Calculated properties

Crystal & Space group & System & Method & Remark & Result & lab value \\
\hline
BiMnSe$_{3}$ & P2$_{1}$/m, #11 & - & PBEsol & - & compression modulus 41 GPa & - \\
RhCo4 & I4/mmm & (110) surface, 7.2 Å film & HSE06 & doubtful: the cells may be in different spin or electronic states, so their differences needn't come from the stated change & work function φ 4.21 eV & - \\
TiPd$_{2}$In & P6$_{3}$/mmc, #194 & - & r²SCAN+SOC & - & average DOS within approximately ±0.2 eV of the Fermi level 0.363 states/eV per atom & - \\
PbPo & Fm-3m & (110) surface, 13.9 Å film & HSE06 & - & VBM depth below vacuum 4.84 eV & - \\
PtNi$_{2}$Cu$_{3}$ & P3m1, #156 & - & HSE06 & doubtful: it includes the strain energy of another functional's geometry & E$_{f}$ -0.04 eV/atom & - \\
Mg$_{3}$La$_{4}$Ag & P4/mmm, #123 & neutral $\mathrm{V_{La}}$ center (8-fold site), relative to the pure elements, supercell of 32 atoms & HSE06 & doubtful: it includes the strain energy of another functional's geometry & E$_{form}$ 1.89 eV & - \\
Ta$_{2}$VN$_{3}$ & P-6m2, #187 & - & PBEsol+DMFT & - & largest long-lived d-shell local moment in the paramagnetic state 0.053 μ_B; largest instantaneous d-shell moment m$_{inst}$ 1.684 μ_B & - \\
YCoRuGe$_{2}$ & I-4m2, #119 & - & PBEsol+DMFT & - & largest long-lived d-shell local moment in the paramagnetic state 0.102 μ_B; largest instantaneous d-shell moment m$_{inst}$ 1.443 μ_B; quasiparticle mass enhancement 1/Z 1.174 & - \\
LaScZn$_{4}$ & F-43m, #216 & $\mathrm{Ti_{Sc}}$ center, substitution level 1/4 & r²SCAN & - & average DOS within approximately ±0.4 eV of the Fermi level 0.605 states/eV per atom; spin polarisation in the vicinity of the Fermi level 11.22 %; cell spin magnetic moment 2.874 μ_B; maximum site-projected spin moment 1.852 μ_B & - \\
Zr$_{2}$Ta$_{3}$Si$_{4}$ & P2$_{1}$/c, #14 & - & HSE06 & - & mean atomic volume 16.4 Å³ per atom & - \\
RuRh$_{2}$Ga$_{3}$ & P4/mmm, #123 & - & PET-MAD-S 1.6 (machine-learned potential) & - & mean atomic volume 13.5 Å³ per atom & - \\
(010)-oriented SnTiO$_{3}$ surface & P2$_{1}$/m, #11 & film 3.7 angstroms in thickness & PBEsol & - & surface energy 0.41 J/m^2 & - \\
Cr$_{3}$Ru & P4/mmm, #123 & - & r²SCAN & doubtful & magnetization M 0.49 μ_B/atom & - \\
(0001)-oriented Co$_{3}$PtNi$_{3}$ surface & P6$_{3}$/m, #176 & film 10.2 angstroms in thickness & r²SCAN & - & computed bandgap energy 0.00 eV & - \\
1T-NbS$_{2}$ & P-3m1, #164 & - & GFN1-xTB (tight binding) & - & compression modulus 80 GPa & NbS2 (3-layer polytype, R3m): bulk modulus 57 GPa (powder X-ray diffraction in a diamond anvil cell to 14 GPa) \\
BiSbS2I2 & Pmn21 & - & r²SCAN+D3(BJ) & - & E$_{f}$ -0.59 eV/atom & - \\